Calculated properties

tetramanganese nitride [P-43m] by DFT (LDA) => min. optical phonon freq. at Γ (imag. as negative) 93.08 1/cm
TaBe12 [I4/mmm], biaxially strained by +4.5% in the (100) plane, cell otherwise fixed by DFT-PBEsol => mean nearest-neighbor separation 2.217 Å, distance from tantalum to the closest atom in its first coordination shell 2.556 Å, longest Ta–neighbour distance in the first coordination sphere 2.861 Å
SbAl2PAs2 [I-4m2], at 2 GPa by PBE+D3 => V/N 24.6 Å^3/atom
Al2PSb [R3m], +1% biaxial strain in the (0001) plane by AM05 (remark: without LO-TO splitting) => highest Γ-point phonon frequency 410 1/cm
ordered BaHf0.75Zr0.25S3 [P-1], -2% [001] uniaxial strain by DFT-r2SCAN => strain energy 3.924 meV atom⁻¹, σ (uniaxial, tension positive) -2.551 GPa
Heusler MgNi2In [Fm-3m], +0.75% biaxial strain in the (001) plane by optB88-vdW => V/N 14.7 Å^3/atom
In3LiAs2Se2 [P-4m2] by PET-OMAD-S (machine-learned potential) => elastic stiffness constant C44 22.36 GPa, Voigt-Reuss-Hill Poisson ratio ν_VRH 0.303, polycrystalline longitudinal sound velocity 3.576 km s⁻¹, polycrystalline shear wave velocity 1.901 km s⁻¹, elastic Debye temperature θD 210.7 K
open-framework elemental silicon (Si24) by GFN1-xTB (tight binding) => V/N 23.7 Å^3/atom [measured: Si (Fd-3m): volume 20.02 Å³/atom (298 K, diffraction)]
Zn2Hg3CdSe6 [P3m1] by SevenNet-l3i5 (machine-learned potential) => V/N 28.3 Å^3/atom
rock-salt scandium monobismuthide by optB88-vdW => elastic stiffness constant C44 23.36 GPa
Ag2CaGeO4 [I-42m], +1.6% [100] uniaxial strain by DFT (LDA) => electron effective mass m* 0.22 m0
Nb3Hf2C2N3 [C2/m] by DFT-PBEsol => V/N 11.1 Å^3/atom
Al3RhNi2 [P4/mmm], same cell size and shape as Ir2RhAl3 by DFT-PBEsol => calculated energy gap 0.00 eV
AlAgK2Cl6 [Fm-3m], ε_biax = -0.8% in the (001) plane by PET-MAD-S 1.6+D3(BJ) (machine-learned potential) => strain energy 0.685 meV atom⁻¹, half-trace of the in-plane stress tensor (compression negative) -0.576 GPa
ordered ZrS1.25Se0.25Te0.5 [P3m1], at p = 2 GPa by rev-vdW-DF2 => V/N 23.3 Å^3/atom
SnZnS2 [Imma] by rev-vdW-DF2 => density ρ 4.265 g/cm^3, mean nearest-neighbor separation 2.496 Å, unit-cell parameter a 6.873 Å, unit cell dimension b 6.890 Å, lattice constant c 8.163 Å, mean distance between the sulfur site and the 4 closest atoms 2.579 Å
AgLi2 [R3m] by PW91 => E_form -0.11 eV/atom
NbTiN2 [P4/mmm], ε_biax = -2.4% in the (001) plane by DFT-PBEsol => calculated energy gap 0.00 eV
lithium indium ditelluride [P3m1] by DFT-PBEsol => V/N 32.0 Å^3/atom
Al2BiScO6 [R3], +1.6% [1-100] uniaxial strain by RPBE => calculated direct band gap 3.078 eV
ordered In0.75Ga0.25 [Cmmm], ε_biax = -1.5% in the (100) plane by DFT-PBE (remark: doubtful) => mean carrier speed at the Fermi energy 11.54 10⁵ m/s
ordered Ga2.5Al2.5C3As [P3m1], ε_biax = -0.5% in the (0001) plane by DFT-PBEsol => unit-cell parameter a 3.470 Å, lattice constant c 24.22 Å, density ρ 4.637 g/cm^3, mean nearest-neighbor separation 2.072 Å, distance from gallium to the closest atom in its first coordination shell 1.985 Å, longest Ga–neighbour distance in the first coordination sphere 2.399 Å
SnCa3I8 [P3m1], ε_biax = -0.5% in the (0001) plane by rev-vdW-DF2 => V/N 40.0 Å^3/atom
AlFeBi2O6 [R3] by DFT-PBEsol (remark: not the ground state; doubtful) => hole eff. mass (directional harmonic avg.) 4.629 m0